Calculated properties

| Compound | Space group | System | measured | Functional | Remark | Computed band gap [eV] |
|---|---|---|---|---|---|---|
| Ba2TeSe | P4/mmm | 1 + 1 superlattice | - | r²SCANh | - | 2.48 |
| cubic BaCl2 | Fm-3m | - | - | HSE06 | - | 6.74 |
| CrFeCN | P3m1 | 1 + 1 superlattice | - | LDA | - | 0.00 |
| orthorhombic barium strontium chloride (BaSrCl$_{4}$) | #59 | m/n superlattice, m = 2, n = 2 | - | LDA | - | 4.88 |
| SiSSe | - | sheet, two layers, turned 180°, Se over Si | - | HSE06@PBE | - | 1.05 |
| tungsten sulfide (WS$_{2}$) | - | 2D sheet, bilayer, 180° twist, S on top of S | - | PBE | - | 1.70 |
| HfGeZr2O8 | P1 | 1 + 1 superlattice | - | HSE06 | - | 5.63 |
| InSbSe$_{2}$Te | - | 2D sheet, 2L, θ = 180°, Te atop Se | - | HSE06 | - | 0.19 |
| tetragonal strontium titanium oxide (SrTiO$_{3}$) | #99 | - | SrTiO3 (Pm-3m): band gap = 3.2 eV (powder, photoelectrochemical photocurrent spectrum) | HSE06 | - | 3.24 |
| orthorhombic In$_{2}$Al$_{2}$As$_{2}$BiSb | #25 | m/n superlattice, m = 1, n = 1 | - | PBE0 | doubtful: the step to a band edge, which was taken from another method's bands, may not hold here | 0.00 |
| orthorhombic Co$_{2}$GeSi | #31 | - | - | rSCAN | - | 0.00 |
| ScSbSeTe$_{2}$ | - | 2D sheet | - | WC | - | 0.99 |
| InAlAsSb | Pmm2 | - | - | rSCAN | - | 0.61 |
| monoclinic NiPtSiGe | #6 | m/n superlattice, m = 1, n = 1 | - | r2SCAN | - | 0.00 |
| rhombohedral lanthanum yttrium aluminum oxide (LaYAl$_{2}$O$_{6}$) | #155 | m/n superlattice, m = 1, n = 1 | - | PBE | - | 4.59 |
| PtSSe | - | 2D sheet | - | PBE+D3(BJ) | - | 1.54 |
| CuAuAgIn | P4/mmm | 1 + 1 superlattice | - | WC | - | 0.00 |
| BiSbSeTe2 | - | sheet, two layers, turned 180°, Te over Sb | - | LDA (VWN) | - | 0.44 |
| cubic cesium cadmium lead chloride (Cs$_{2}$CdPbCl$_{6}$) | #225 | - | - | PBE0@PBE | - | 4.08 |
| titanium sulfide (TiS$_{2}$) | - | 2D sheet | - | HSE06 | - | 0.58 |
| PtAu | Cmme | 4 + 4 superlattice | Au0.5Pt0.5 (alloy): band gap = 0 eV (metallic, no gap) | PBE | - | 0.00 |
| hexagonal lanthanum cerium chloride (LaCeCl$_{6}$) | #174 | - | - | HSE06+D3(BJ) | doubtful | 4.09 |
| monoclinic ZrHfS$_{2}$SeTe | #6 | m/n superlattice, m = 2, n = 2 | - | LDA | - | 0.00 |
| tetragonal lead zirconium oxide (PbZrO$_{3}$) | #99 | - | - | PBEsol | - | 2.12 |
| HCdOCl | P63mc | - | - | PBEsol | - | 2.44 |
| RuCoNi | P3m1 | - | - | PBEsol | - | 0.00 |
| MoSeTe | - | 2D sheet, 2L, θ = 180°, Se atop Te | - | GLLB-SC | - | 1.05 |
| platinum oxide (PtO$_{2}$) | - | 2D sheet, bilayer, parallel stacking, O over O | - | LDA | - | 1.54 |
| rhombohedral WTeO$_{6}$ | #148 | m/n superlattice, m = 1, n = 1 | - | PBE | - | 1.66 |
| orthorhombic ZnGeAsP | #24 | m/n superlattice, m = 1, n = 1 | - | PBE | - | 0.55 |
| α-GeTe | R3m | - | optical gap = 0.8 eV (crystalline, approximate absorption edge, probably Burstein-shifted above the true gap) | PBE | - | 0.41 |
| MoSe2 | - | sheet, two layers, parallel, Se over Se | - | HSE06@PBE | - | 1.91 |